First-principles data

With r2SCAN+rVV10, we obtain for PbBi₂ (space group #164) a volume of 33.4 Å³ per atom. Calculations on CdSbAs (space group I212121) (temperature: 600, bands: hse06) with Boltzmann transport at a constant relaxation time (r2SCAN's bands fitted to HSE06's, with spin-orbit coupling) yield a Seebeck coefficient S at 600 K and zero doping of -130 μV/K. With r2SCAN, from the optical spectrum, we obtain for Sr₃LaTiNb₃O₁₂ (space group #166) an intraband plasma frequency of 4.11 eV. With DFT-r2SCAN, we obtain for Cu2MgO4 (space group I41/a) a volume of 9.6 Å³ per atom. With DFT-r2SCAN, we obtain for ScTiNbB6 (space group P-6m2) a compression modulus of 252 GPa. Calculations on Pd₄BH₃ (space group #55) with DFT-r2SCAN yield an enthalpy of formation of -0.08 eV/atom. Calculations on HfTaTe (space group #129) with r2SCAN+rVV10 yield a compression modulus of 64 GPa. With DFT-HSE06, we obtain for Ag₃Ge₅P₆ (space group #217) a calculated E_g (direct) of 0.95 eV. In experiments on Ag3Ge5P6 (I-43m), the band gap is 0.76 eV (single crystal, p-type). With r2SCAN, from the optical spectrum, we obtain for Sc₄CO₃ (space group #166) an intraband plasma frequency of 4.28 eV. Calculations on a (11̄0)-oriented LiAlGe₆ surface (space group #2) with r2SCAN+rVV10 (remark: may be polar) yield a γ_surf of 1.10 J m-2. Calculations on Be₂(NH₃)B₄N₄F₄ (space group #143) with r2SCAN+rVV10 yield a total magnetic moment per atom of 0.00 Bohr magnetons per atom. Calculations on AgCd₃Ga₅AlN₆ (space group #156) with DFT-r2SCAN yield a D_calc of 6.91 g/cm³, a cohesive energy per atom of 3.81 eV/atom and a N(E_F) of 0.086 per eV per atom. Calculations on BaCaTaN₃ (space group #14) with DFT-HSE06 yield a calculated bandgap energy of 3.38 eV. Calculations on MgAl₂SiAs₄ (space group #63) with DFT-r2SCAN yield a D_calc of 3.49 g/cm³, an E_compound − E_competing phases of 77 meV per atom and a cohesive energy per atom of 3.58 eV/atom. With DFT-r2SCAN, we obtain for SrCu₂As₂ (space group #139) an enthalpy of formation of -0.61 eV/atom. With DFT-r2SCAN, we obtain for a (011̄8)-oriented ZrTaB₄ surface (space group #166) a γ_surf of 3.06 J m-2. With r2SCAN+D4, we obtain for GaI (space group Fm-3m) a D_calc of 4.71 g/cm³. Calculations on a (011)-oriented Gd₆Si₃B surface (space group #38) with DFT-r2SCAN yield a γ_surf of 1.03 J m-2. With r2SCAN+U, we obtain for Cs₂Cu₂GeO₄ (space group #70) a total magnetic moment per atom of 0.00 Bohr magnetons per atom. Calculations on Ga4Al5 (space group R-3m) with DFT-r2SCAN yield an enthalpy of formation of 0.05 eV/atom. Calculations on TlAgI2 (space group I4/mcm) with DD-r2SCANH with spin-orbit coupling yield a calculated bandgap energy of 2.20 eV. With DFT-r2SCAN, we obtain for Zn2GaO2N (space group P63mc) (temperature: 300) a c-axis lattice thermal conductivity at 300 K from the Boltzmann transport equation with r2SCAN of 35.90 W/m-K. Calculations on BaCu₂As₄ (space group #139) with r2SCAN+rVV10 yield a total magnetic moment per atom of 0.00 Bohr magnetons per atom. With an optimally tuned hybrid (PBE-based), we obtain for tetragonal LiBO₂ a calculated E_g,dir − E_g,fund (OT hybrid functional) of 0.05 eV, a tuned short-range Hartree–Fock exchange fraction of 35.9 % and a spatial spread of the Wannier orbital on which the hybrid functional is tuned of 1.82 Å². With DFT-r2SCAN, we obtain for CsK₄Ba (space group #164) an rms Fermi velocity of 5.26 10⁵ m/s, an a-axis plasma energy ħω_p of 3.17 eV, a plasma frequency for light polarized along b of 3.17 eV and a ħω_p,c of 2.74 eV. With DFT-r2SCAN, we obtain for HfNb3C3N (space group P4/mmm) a D_calc of 9.22 g/cm³, an E_compound − E_competing phases of 12 meV per atom, a cohesive energy per atom of 7.62 eV/atom and a N(E_F) of 0.38 per eV per atom. Calculations on Ba2ZrO3(TeO3) (space group Cm) with r2SCAN with independent particles and HSE06's gap, at 589 nm yield a Δn at 589 nm (for hν < direct E_g) of 0.093 and a refractive index n at 589 nm (below the direct band gap) of 2.21. With DFT-HSE06, we obtain for Y₂Bi₁₂O₁₄(TeO₃)₄TeSe₂ (space group #42) a calculated bandgap energy of 1.34 eV. With DFT-r2SCAN, we obtain for ZnSnSb₂ (space group #155) a compression modulus of 35 GPa. In experiments on ZnSnSb2 (I-42d), the bulk modulus is 52.6 GPa (polycrystal, from pulse-echo speeds of sound extrapolated to zero porosity). With anisotropic Eliashberg theory in r2SCAN, we obtain for Nb₄Be₂C₅ (space group #164) a superconducting transition temperature from anisotropic Eliashberg theory with the r2SCAN functional of 5.4 K. With r2SCAN+U, we obtain for TiVO₄ (space group #113) a lowest zone-center optical phonon frequency of -63 1/cm. Calculations on CaLa3C6 (space group C2) with DFT-r2SCAN yield an enthalpy of formation of -0.25 eV/atom.